Au<sub>7</sub>Cu<sub>2</sub> in No. 162 by HSE06 → DOS within ~0.4 eV of E<sub>F</sub> 0.232 states/eV per atom
In<sub>2</sub>AlBSb<sub>4</sub> in No. 25, Be replacing B, substituted fraction x = 1/4 by mBEEF (remark: doubtful: it includes the strain energy of another functional's geometry) → substitutional energy -1.6 eV
La<sub>6</sub>IrO<sub>12</sub> in No. 148, neutral La self-interstitial, supercell of 38 atoms by HSE06 → calculated max. energy gap near E<sub>F</sub> 1.802 eV, calculated E<sub>gap</sub> (HOMO-LUMO) 0.921 eV, net μ<sub>spin</sub> per cell 3 μ_B, largest atomic spin magnetic moment 1.254 μ_B
ZnSnPSb(010) surface in No. 9, 8.4 Å thick layer by vdW-DF-C09 → electron affinity 4.3 eV
ScHfRhCo in F-43m, (110) surface, 4.5 Å film by optB86b-vdW → total magnetic moment per atom 0.0 μB/atom
RhPt<sub>5</sub>In<sub>2</sub> in No. 55, neutral Pt vacancy (site 3 of 3), supercell of 32 atoms by GGA-PBEsol → DOS within ~0.4 eV of E<sub>F</sub> 0.787 states/eV per atom
Pb4SnS2Se3 in R-3m, (11-20) surface, 4.2 Å film by r²SCAN → average nearest-neighbor distance 2.733 Å, film thickness (nucleus to nucleus) 2.116 Å, shortest interatomic distance d<sub>min</sub> 2.715 Å
Cd<sub>4</sub>HgSeTe<sub>4</sub> in No. 8, vanadium replacing Cd (site 4 of 4), substituted fraction x = 1/12 by LDA (remark: doubtful: the moment doesn't fit the electron count, so bands are partly filled on this k-mesh) → net μ<sub>spin</sub> per cell 2.778 μ_B, largest atomic spin magnetic moment 2.946 μ_B
SbBrCl<sub>3</sub> in No. 1, neutral Cl-on-Br antisite (site 1 of 2), supercell of 30 atoms by HSE06+D3(BJ) (remark: doubtful) → calculated max. energy gap near E<sub>F</sub> 2.368 eV
cubic CaSiO3 perovskite in Pm-3m by TASK → calculated max. energy gap near E<sub>F</sub> 6.515 eV, calculated E<sub>gap</sub> (HOMO-LUMO) 6.515 eV
MgAg<sub>2</sub>TiS<sub>4</sub> in No. 82, Br replacing S, substituted fraction x = 1/16 by TASK → calculated E<sub>gap</sub> (HOMO-LUMO) 0.394 eV
CsAgAu<sub>2</sub>Se<sub>2</sub> in No. 12, neutral Cs vacancy, supercell of 36 atoms by HSE06 → calculated max. energy gap near E<sub>F</sub> 2.369 eV, calculated E<sub>gap</sub> (HOMO-LUMO) 0.000 eV
PdAl<sub>2</sub> in No. 225 by WC → DOS within ~0.4 eV of E<sub>F</sub> 0.386 states/eV per atom
Cs<sub>2</sub>Pd<sub>2</sub>CoS<sub>4</sub> in No. 69, neutral interstitial O atom, supercell of 36 atoms by r²SCAN+rVV10 → net μ<sub>spin</sub> per cell 4 μ_B, largest atomic spin magnetic moment 1.096 μ_B
CeTeCl(100) surface in No. 129, 4.4 Å thick layer by GGA-PBEsol → total magnetic moment per atom 0.3 μB/atom
AgCuAl<sub>2</sub>Te<sub>4</sub>(100) surface in No. 121, 6.1 Å thick layer by GGA-PBEsol → electron affinity 4.5 eV
W<sub>4</sub>S<sub>6</sub>TeSe in No. 6 by vdW-DF3-opt2 (remark: doubtful: it includes the strain energy of another functional's geometry) → mixing enthalpy with respect to R3m W<sub>2</sub>S<sub>3</sub>Te and R3m W<sub>2</sub>S<sub>3</sub>Se -3.665 meV per atom
Y<sub>5</sub>Al<sub>3</sub>C<sub>4</sub> in No. 127, P replacing C (next to 1 Al), substituted fraction x = 1/16 by r²SCAN-L → DOS within ~0.4 eV of E<sub>F</sub> 0.295 states/eV per atom
RaSb<sub>2</sub>O<sub>6</sub> in No. 162 by PET-MAD-S 1.6+D3(BJ) (machine-learned potential) (remark: without LO-TO splitting) → ω<sub>max</sub>(Γ) 640 cm-1
SrPdMnGe<sub>2</sub> in No. 119 by r²SCAN → lattice constant a 4.317 Å, c 10.70 Å
silver(I) nitrate in No. 18 by PET-OMAD-S (machine-learned potential) → volume 13 Å³ per atom [lab value: AgNO3 (Pbca): volume = 12.97 Å³/atom (diffraction)]
BeNi<sub>2</sub>Si in No. 123 by MGGAC → DOS within ~0.4 eV of E<sub>F</sub> 0.426 states/eV per atom
Fr<sub>2</sub>KI<sub>3</sub> in No. 164 by PET-MAD-S 1.6 (machine-learned potential) → volume 55 Å³ per atom
thallous chloride(001) surface in No. 225, 15.8 Å thick layer by LDA → IP 5.7 eV